Calculated properties

Formula  Space group  Case  experiment  Functional  Calculated VBM–CBM gap [eV]
Li1 Lu1 S2  I41/amd  (101) slab, 9.5 Å film  -  r2SCAN  3.0
V1 W1  P4/nmm  (001) slab, 12.2 Å film  -  rev-vdW-DF2  0.0
cubic TiH2  -  -  band gap = 0 eV (metallic, no gap)  HSE06  0.0
BiVO4  Pbcn  -  -  PBEsol  2.4
Na2ZnSiSe4  I-4  (100) surface, 16.6 Å film  -  HISS  3.6
Ir1 Pd2 Te6  P-31m  (10-10) slab, 12.3 Å film  -  HISS  0.0
Bi2 Pb1 Se2 Te2  P2/m  -  -  HSE06  0.8
MgZn3S2TeSe  Pm  -  -  GW (G₀W₀@r2SCAN)  2.5